| crystal | symmetry | system | functional | result | observed |
|---|---|---|---|---|---|
| In5P4Sb | I-4 | on the lattice of In5As4Sb | mBJ | theoretical band gap 0.73 eV | - |
| Cr2Pd | P4/nmm | at 2 GPa | HSE12s | volume 12.4 Å³ per atom | - |
| Co3Ge | I4/mmm | - | LDA | density of states within about 0.2 eV of the Fermi level 1.436 states/eV per atom; mean Fermi velocity 1.634 10⁵ m/s; spin polarisation near the Fermi level 12.17 %; largest spin moment on one atom 0.772 μB | - |
| Re3Si | Pm-3n | - | PET-OMat-S (machine-learned potential) | formation energy 0.27 eV per atom | Re3Si (phase not stated): formation enthalpy -12.6 kcal/mol (298 K) |
| Nb3NiMo4 | P4/mmm | - | HSE06 | formation energy 0.03 eV per atom | - |
| BaZn | P4/mmm | - | PBEsol | volume 31.8 Å³ per atom | - |
| TaVGa | Imma | +1% biaxial strain in the (100) plane, other dimensions held | MACE-MPA-0 (machine-learned potential) | energy relative to the unstrained cell 3.794 meV/atom; mean in-plane stress, positive in tension 3.847 GPa | - |
| Rb2Li2SSe | P4mm | - | r2SCAN | formation energy -1.40 eV per atom | - |
| BaN6 | Fddd | - | PET-MAD-S 1.6 (machine-learned potential) | formation energy -0.30 eV per atom | BaN6 (P21/m): formation enthalpy -22.26 kJ/mol (thermochemical measurement) |
| FePbF6 | R-3 | - | LDA | density of states within about 0.2 eV of the Fermi level 0.250 states/eV per atom; spin polarisation near the Fermi level 99.91 %; largest spin moment on one atom 3.357 μB | - |
| Ca2NiP | Amm2 | - | SevenNet-0 (machine-learned potential) | formation energy -0.73 eV per atom | - |
| CsKPdC2 | P3m1 | - | HSE06 | lattice constant a 5.468 Å; lattice constant c 5.286 Å; density 3.670 g/cm³; mean distance to the nearest neighbour 2.184 Å | - |
| ordered BaS0.25Se0.75 | Cmmm | -2.4% biaxial strain parallel to (100) | PBEsol | energy relative to the unstrained cell 10.13 meV/atom; mean in-plane stress, positive in tension -2.042 GPa | - |
| Ga3Al2BAs6 | P3m1 | (0001) plane strained biaxially by +1.6%, remaining dimensions unchanged | HSE06 | mean distance to the nearest neighbour 2.381 Å; shortest distance from As to its first shell of neighbours 2.066 Å; longest distance from As to its first shell of neighbours 2.479 Å | - |
| ScNbGa | P4/nmm | - | HSE06 | volume 19.4 Å³ per atom | - |
| NaAcTe2 | P63/mmc | - | PBEsol | hole mass (harmonic mean over directions) 0.512 m_e; shear modulus (Hill average) 9.24 GPa; Young's modulus (Hill average) 24.90 GPa; elastic constant C11 50.81 GPa; elastic constant C12 17.33 GPa | - |